crystal, symmetry, case, functional, remark, result, experiment
Ta₃Nb₄N₇, No. 139, I4/mmm order with 57% unlike pairs, PET-OMat-S (machine-learned potential), -, elastic constant C44 54.59 GPa, -
SrHfCu₁₀, No. 191, -, SevenNet-l3i5 (machine-learned potential), -, elastic constant C44 35.63 GPa; Poisson's ratio (Hill average) 0.351; longitudinal speed of sound in a polycrystal 4.330 km/s; transverse speed of sound in a polycrystal 2.073 km/s; elastic Debye temperature 282.5 K, -
Zr₃Si₃N₈, No. 146, -, PET-OMat-S+D3(BJ) (machine-learned potential), -, elastic constant C44 73.65 GPa; Poisson's ratio (Hill average) 0.289; longitudinal speed of sound in a polycrystal 7.269 km/s; transverse speed of sound in a polycrystal 3.959 km/s; elastic Debye temperature 579.0 K, -
BaIn2, P4/nmm, -, RPBE, doubtful, elastic constant C44 11.37 GPa; Poisson's ratio (Hill average) 0.263; longitudinal speed of sound in a polycrystal 2.897 km/s; transverse speed of sound in a polycrystal 1.643 km/s; elastic Debye temperature 163.2 K, -
InGaAlAs₃, No. 156, -, PET-OMat-S (machine-learned potential), -, elastic constant C44 28.60 GPa, -
Ga₄PNSb₂, No. 82, -, PET-OMat-S (machine-learned potential), -, elastic constant C44 60.39 GPa; Poisson's ratio (Hill average) 0.230; longitudinal speed of sound in a polycrystal 4.910 km/s; transverse speed of sound in a polycrystal 2.907 km/s; elastic Debye temperature 343.7 K, -
Fe2CoMn, R3m, -, PET-OMat-S (machine-learned potential), -, elastic constant C44 94.20 GPa, -
Zn₂SeTe, No. 156, -, PET-OMat-S+D3(BJ) (machine-learned potential), -, elastic constant C44 17.59 GPa; Poisson's ratio (Hill average) 0.319; longitudinal speed of sound in a polycrystal 3.883 km/s; transverse speed of sound in a polycrystal 2.000 km/s; elastic Debye temperature 226.7 K, -
La2Fe3AuSi4, P-4m2, -, SevenNet-0 (machine-learned potential), not the ground state, elastic constant C44 42.75 GPa, -
TiWMoC₂, No. 160, -, PET-OMat-S (machine-learned potential), -, elastic constant C44 111.8 GPa; Poisson's ratio (Hill average) 0.283; longitudinal speed of sound in a polycrystal 6.275 km/s; transverse speed of sound in a polycrystal 3.450 km/s; elastic Debye temperature 502.4 K, -
Cs₄BiNbBr₁₂, No. 166, -, PET-OMat-S (machine-learned potential), -, elastic constant C44 2.30 GPa; Poisson's ratio (Hill average) 0.254; longitudinal speed of sound in a polycrystal 1.424 km/s; transverse speed of sound in a polycrystal 0.818 km/s; elastic Debye temperature 77.85 K, -
GaAlAsSb, No. 156, -, SevenNet-l3i5 (machine-learned potential), -, elastic constant C44 21.29 GPa, -
SrCdF4, P4/mmm, -, PET-MAD-S 1.6 (machine-learned potential), -, elastic constant C44 13.15 GPa, -
Mg₂SnGeO₆, No. 146, -, rigid-ion Morse (force field), -, elastic constant C44 57.77 GPa; Poisson's ratio (Hill average) 0.294; longitudinal speed of sound in a polycrystal 7.188 km/s; transverse speed of sound in a polycrystal 3.885 km/s; elastic Debye temperature 586.5 K, -
wurtzite InN, P63mc, -, PBEsol, doubtful, elastic constant C44 46.80 GPa; Poisson's ratio (Hill average) 0.327; Vickers hardness (empirical estimate) 7.967 GPa; longitudinal speed of sound in a polycrystal 5.456 km/s; transverse speed of sound in a polycrystal 2.765 km/s; elastic Debye temperature 370.1 K, "nanoindentation hardness 8.8 GPa (295 K, nanoindentation on the basal faces), Debye temperature 660 K (calorimetric, fit over narrow temperature range, heat capacity Debye fit); InN (P63mc): C44 55 GPa (film, grazing-incidence inelastic x-ray scattering)"
SiFe2Al, Fm-3m, -, PET-OMat-S (machine-learned potential), -, elastic constant C44 129.5 GPa; Poisson's ratio (Hill average) 0.267; longitudinal speed of sound in a polycrystal 7.530 km/s; transverse speed of sound in a polycrystal 4.243 km/s; elastic Debye temperature 632.0 K, -
Ta6AlSiC4, P-6m2, -, MACE-MPA-0 (machine-learned potential), -, elastic constant C44 170.6 GPa, -
Sc₄AlN₅, No. 139, -, PBE, -, elastic constant C44 172.8 GPa; Poisson's ratio (Hill average) 0.193; longitudinal speed of sound in a polycrystal 9.870 km/s; transverse speed of sound in a polycrystal 6.090 km/s; elastic Debye temperature 899.9 K, -
In₃As₂Sb, No. 119, -, PET-MAD-S 1.6 (machine-learned potential), -, elastic constant C44 31.94 GPa; Poisson's ratio (Hill average) 0.302; Vickers hardness (empirical estimate) 3.520 GPa; longitudinal speed of sound in a polycrystal 3.831 km/s; transverse speed of sound in a polycrystal 2.042 km/s; elastic Debye temperature 217.4 K, -
CaMgTi₂P₄, No. 123, -, MACE-MPA-0 (machine-learned potential), -, elastic constant C44 35.89 GPa; Poisson's ratio (Hill average) 0.257; longitudinal speed of sound in a polycrystal 6.679 km/s; transverse speed of sound in a polycrystal 3.820 km/s; elastic Debye temperature 481.9 K, -
Mg₄TiSiO₈, No. 156, -, PET-OMat-S (machine-learned potential), -, elastic constant C44 56.39 GPa; Poisson's ratio (Hill average) 0.296; longitudinal speed of sound in a polycrystal 7.357 km/s; transverse speed of sound in a polycrystal 3.962 km/s; elastic Debye temperature 587.7 K, -
Li₂BiNbO₆, No. 148, -, PET-OMat-S (machine-learned potential), -, elastic constant C44 77.75 GPa; Poisson's ratio (Hill average) 0.257; longitudinal speed of sound in a polycrystal 6.052 km/s; transverse speed of sound in a polycrystal 3.463 km/s; elastic Debye temperature 504.1 K, -
MgCd₃Mn₄O₈, No. 156, -, CHGNet 0.3.0 (machine-learned potential), not the ground state, elastic constant C44 17.25 GPa; Poisson's ratio (Hill average) 0.385; longitudinal speed of sound in a polycrystal 4.474 km/s; transverse speed of sound in a polycrystal 1.933 km/s; elastic Debye temperature 263.6 K, -
Al₂NiAg, No. 160, -, EAM (force field), doubtful: it relaxed to a cell whose proportions differ from the given one's by over 8%, elastic constant C44 32.53 GPa; Poisson's ratio (Hill average) 0.348; longitudinal speed of sound in a polycrystal 5.126 km/s; transverse speed of sound in a polycrystal 2.475 km/s; elastic Debye temperature 332.1 K, -